DFT results

1. AlBNSb (R3m): SevenNet-0 (machine-learned potential) E_form -0.25 eV atom⁻¹
2. Ga₂PAs (Pmn2₁): DFT-r2SCAN E_form -0.49 eV atom⁻¹
3. Hf₂ZrTiO₈ (P4̄2m), -3% biaxial strain in the (001) plane: DFT-PBE calculated lowest direct bandgap 3.409 eV
4. HfTi₂VO₈ (P4̄m2): WC total magnetic moment per atom 0.08 Bohr magnetons per atom
5. Zr₂CO (R3̄m), at 7.5 GPa: rev-vdW-DF2 density of states N(E) averaged over approximately EF ± 0.2 eV 0.288 states/eV per atom, avg. Fermi velocity vF 7.124 10⁵ m/s
6. SnSb₂Te₄, free-standing 2D crystal, -1% biaxial strain in its plane: DFT-PBEsol CBM depth below vacuum 4.12 eV
7. Pb (Fm-3m): DFT-PBEsol density of states N(E) averaged over approximately EF ± 0.2 eV 0.493 states/eV per atom, avg. Fermi velocity vF 14.25 10⁵ m/s, direction-averaged ωp 9.467 eV, ρ0λ averaged over transport directions 8.004 10⁻¹⁶ Ω m²; vs measured: plasma energy 7.36 eV (Drude fit by eye to infrared optical constants)
8. PbSi₅C₆ (Cm): PET-OMAD-S+D3(BJ) (machine-learned potential) lowest q = 0 optical phonon frequency ν_opt (minus sign if imaginary) 99.29 cm-1
9. Hg₅STe₄ (R3m): DFT (LDA) atomic volume 32.0 Å^3/atom
10. Pb₂HfZrO₆ (R3m): DFT-PBE electron effective mass 0.35 m_e
11. CuInO2 (P3m1), -2.25% biaxial strain in the (0001) plane: DFT-PBE atomic volume 14.1 Å^3/atom; vs measured: unstrained CuInO2 (R-3m): volume 13.60 Å³/atom (diffraction)
12. Sn₂WMoS₈ (Pmm2), +1.5% uniaxial strain along [100]: PBE+D3(BJ) atomic volume 19.7 Å^3/atom